Simulation summary

Crystal & Space group & System & observed & Functional & Remark & Result \\
\hline
MnNbAs$_2$ & P$\bar{3}$m1, #164 & ε$_{biax}$ = +2% in the (0001) plane, all other strains zero & - & DFT-r2SCAN & - & density of electronic states g(E) within roughly 0.2 eV on either side of the Fermi level 0.652 states/eV per atom; mean magnitude of the group velocity on the Fermi surface 3.368 10⁵ m/s; spin polarization ratio near the Fermi energy -39.05 %; maximum spin magnetic moment on a single atom 3.370 μB \\
InTeCl & P6$_3$mc, #186 & - & - & PBE0@PBE & - & calculated smallest direct gap 2.116 eV \\
ordered Sc$_{0.5}$In$_{0.5}$N & P3m1, #156 & at 5 gigapascals & - & GW (G₀W₀@PBE) & - & calculated smallest direct gap 2.360 eV \\
HfSSe & C2/m, #12 & strained +1.5% in shear between [010] and [001] & - & PBE+D3(BJ) & - & mean nearest-neighbor separation 2.576 Å; shortest bond length from Hf to its first coordination sphere 2.537 Å; longest center-to-vertex distance in the Hf coordination polyhedron 2.663 Å \\
Zr$_4$C$_3$N & R$\bar{3}$m, #166 & (0001)-plane biaxial strain: -1.5% & - & DFT-PBEsol & - & lattice parameter along the a axis 3.236 Å; unit-cell edge length c 32.40 Å; calculated density 7.035 g/cm^3; mean nearest-neighbor separation 2.284 Å; shortest bond length from C to its first coordination sphere 2.263 Å; longest center-to-vertex distance in the C coordination polyhedron 2.341 Å \\
BaCd$_3$O$_4$ & Pm$\bar{3}$m, #221 & - & - & MACE-MPA-0 (machine-learned potential) & - & ΔE$_f$ -1.35 eV per atom \\
CoAgCu$_2$ & P2, #3 & - & - & MACE-MPA-0 (machine-learned potential) & - & volume per atom 13.4 Å^3/atom \\
In$_3$Al$_2$P$_2$Sb$_3$ & Imm2, #44 & at the lattice parameters of In$_3$Al$_2$As$_2$Sb$_3$ & - & DFT-PBE & - & mean nearest-neighbor separation 2.675 Å; average P-site bond length (4 nearest neighbors) 2.593 Å \\
YNbO4 & Imm2 & - & - & SevenNet-0 (machine-learned potential) & - & bulk modulus B$_0$ 92 GPa \\
ordered In$_{0.25}$Al$_{0.75}$N & Cm, #8 & - & - & DFT-r2SCAN & - & average electron effective mass 0.26 m₀ \\
Y$_3$In$_5$N$_8$ & Cmm2, #35 & ε$_{biax}$ = +2.4% in the (001) plane, all other strains zero & - & DFT-PBE & - & average electron effective mass 0.15 m₀ \\
TaReSe$_3$Te & P3m1, #156 & - & - & SCAN & - & total magnetic moment per atom 0.00 μ_B/atom \\
chalcopyrite In$_{0.5}$Ga$_{0.5}$P & - & ε$_{biax}$ = +3% in the (001) plane, all other strains zero & unstrained In0.5Ga0.5P (phase not stated): band gap = 1.86 eV (lattice-matched to GaAs; varies with ordering) & rev-vdW-DF2 & - & calculated energy band gap 0.55 eV \\
SrGa$_2$Zn$_2$ & Imm2, #44 & - & - & DFT (LDA) & - & density of electronic states g(E) within roughly 0.2 eV on either side of the Fermi level 0.357 states/eV per atom \\
MgCdZn$_2$O$_4$ & Pm, #6 & (100)-plane biaxial strain: +3% & - & GLLB-SC & - & calculated smallest direct gap 2.468 eV \\
ordered In$_{0.5}$Ga$_{0.5}$Sb & P3m1, #156 & (0001)-plane biaxial strain: +2% & unstrained In0.5Ga0.5Sb (alloy, F-43m): band gap = 0.43 eV & rSCAN & - & calculated energy band gap 0.00 eV \\
AlBNAs & P-6m2 & - & - & PBEsol+D3 & doubtful: it includes the strain energy of another functional's geometry & ΔE$_f$ -0.24 eV per atom \\
Mn$_2$InB$_2$ & Cmmm, #65 & strained +3.6% in shear between [001] and [100] & - & DFT (LDA) & - & density of electronic states g(E) within roughly 0.2 eV on either side of the Fermi level 0.743 states/eV per atom \\
ZrSi5N8 & Pm & -1.5% biaxial strain in the (010) plane & - & PET-OMAD-S (machine-learned potential) & - & strain energy E$_s$ 6.948 meV per atom; mean in-plane stress (negative in compression) -6.583 GPa \\
wurtzite AlSb & P63mc & -4.5% biaxial strain in the (0001) plane, other dimensions held & unstrained AlSb (zincblende, F-43m): hole mass = 0.4 m_e (300 K) & DFT-PBE & - & hole conductivity effective mass (directional harmonic mean) 0.234 m₀; strain energy E$_s$ 52.35 meV per atom; mean in-plane stress (negative in compression) -6.790 GPa \\
Rb$_3$CsCl$_3$I & Pm$\bar{3}$m, #221 & ε = +2% along [110], all other strain components zero & - & DFT (LDA) & - & average electron effective mass 0.37 m₀ \\
RuGe & P63/mmc & started as NiAs type & - & SCAN & doubtful: it includes the strain energy of another functional's geometry & ΔE$_f$ -0.23 eV per atom \\
TiNbCN & P4/mmm & - & - & DFT-PBE & - & volume per atom 10.5 Å^3/atom \\
cubic GaAs & - & - & highest zone-centre phonon = 269 cm⁻¹ (far-infrared ellipsometry) & bond-order (force field) & without LO-TO splitting & highest phonon wavenumber at q = 0 (without LO–TO splitting) 305 cm-1 \\
V₄SSeTe₆ & - & nanosheet & - & PBE+D3(BJ) & doubtful & E$_{vac}$ − E$_F$ 4.89 eV \\
geikielite (MgTiO3) & R-3 & - & volume = 10.25 Å³/atom (diffraction) & r2SCAN+rVV10 & - & volume per atom 10.2 Å^3/atom \\
AuCuSn$_2$ & P$\bar{3}$m1, #164 & +3.6% [0001] uniaxial strain & - & DFT-PBEsol & - & volume per atom 20.5 Å^3/atom \\
NaFe$_3$AlSi & Immm, #71 & - & - & DFT-PBE & - & volume per atom 14.7 Å^3/atom \\
CsAgMgSe$_2$ & P$\bar{4}$m2, #115 & - & - & DFT (LDA) & - & calculated energy band gap 0.36 eV \\
Cs$_2$Ni$_2$Cl$_3$I$_3$ & Cm, #8 & FM ordering & - & HSE03 & - & total magnetic moment per atom 0.40 μ_B/atom \\
wurtzite GaN & - & (0001)-plane biaxial strain: +1% & unstrained GaN (P63mc): highest zone-centre phonon = 692 cm⁻¹ (300 K, inelastic x-ray scattering) & DFT-PBEsol & without LO-TO splitting & highest phonon wavenumber at q = 0 (without LO–TO splitting) 669 cm-1 \\
BiSbSe$_2$I$_2$ & Pmn2$_1$, #31 & - & - & PBE+D3(BJ) & - & average electron effective mass 0.26 m₀ \\